Simulation summary

formula; symmetry; system; functional; result; measured
FeNiB2; P21/m; -; DFT (PBEsol); "lattice parameter along the a axis 3.924 Å; unit cell dimension b 3.016 Å; lattice parameter c 5.200 Å; ρ 7.349 g cm⁻³; mean distance to the closest neighbouring atom 1.945 Å; conventional unit cell angle β 91.60 degrees"; -
InGaSb2; R3m; -; DFT (PBE); "lattice parameter along the a axis 4.546 Å; lattice parameter c 44.61 Å"; -
Ga2SbBi; I-42d; -; DFT (PBE); "lattice parameter along the a axis 6.324 Å; lattice parameter c 12.64 Å; ρ 6.179 g cm⁻³; mean distance to the closest neighbouring atom 2.720 Å; shortest interatomic distance d_min 2.701 Å"; -
lautite (CuAsS); Pnma; -; DFT (PBEsol); "lattice parameter along the a axis 11.26 Å; unit cell dimension b 3.758 Å; lattice parameter c 5.368 Å"; a = 11.347, b = 3.753, c = 5.453 Å (298 K, diffraction, on the paper's own axes)
B2 CuZn; -; -; DFT (r2SCAN); lattice parameter along the a axis 2.923 Å; a = 2.95 Å (β' (β-brass), CsCl type, 298 K)
PtSnS; P213; -; DFT (PBEsol); lattice parameter along the a axis 6.111 Å; -
AgCuGa2Se4; I-4; -; DFT (PBE); "lattice parameter along the a axis 5.852 Å; lattice parameter c 11.35 Å"; -
Cu2InGaSe4; I-4; point defect Si_Ga, 1 in 4; DFT (PBE); "lattice parameter along the a axis 5.778 Å; lattice parameter c 11.56 Å; average nearest-neighbor distance at the 4-coordinate dopant site 2.450 Å; change in cell volume per atom 0.191 %"; -